Calculated properties

Au2BaO2 [I41/amd, tetragonal] by MACE-MPA-0 (machine-learned potential) => volume 19.3 Å³ per atom
barium metavanadate [C2/m, monoclinic] by PET-OMat-S (machine-learned potential) => volume 19.0 Å³ per atom
ZnAlBS4 [I-4] by r²SCAN => volume 18.7 Å³ per atom
Al2CuSe4 [I-42m, tetragonal] by LDA => volume 22.4 Å³ per atom
elemental fluorine [C2/m, monoclinic], 1.5 GPa by HSE06+D3 => volume 13.6 Å³ per atom
Ga2InSc3N6 [Pmmm, orthorhombic] by PBEsol => volume 10.9 Å³ per atom
Ta2TiN [P4/nmm, tetragonal] by LDA => volume 13.5 Å³ per atom
D019 WCo3 [P63/mmc], -2% uniaxial strain along [0001] by BEEF-vdW (remark: doubtful) => volume 11.5 Å³ per atom; vs experimental value: unstrained WCo3 (P63/mmc): volume = 11.69 Å³/atom (diffraction)
AlAgSeS [I212121, orthorhombic] by PET-OMAD-S (machine-learned potential) => volume 22.3 Å³ per atom
Be4HgCdS6 [P3m1, trigonal] by HSE06 => volume 17.7 Å³ per atom
Al2Ga2InAs5 [Imm2, orthorhombic] by PBEsol => volume 23.8 Å³ per atom
Nb2Hf2TiTaSi4 [P2/m, monoclinic] by HSE06 => volume 16.2 Å³ per atom
Zn2AuPtSr2Si4 [C222, orthorhombic] by OFR2 => volume 18.5 Å³ per atom
RuLaGe [P4/nmm, tetragonal] by r2SCAN+SOC => volume 22.2 Å³ per atom
ε-diindium trisulfide by r2SCAN+D4 => volume 22.1 Å³ per atom; vs experimental value: volume = 21.83 Å³/atom (diffraction)
ordered Hf1.5Ti0.5Rh [P4/mmm, tetragonal] by PET-MAD-S 1.6 (machine-learned potential) => volume 18.0 Å³ per atom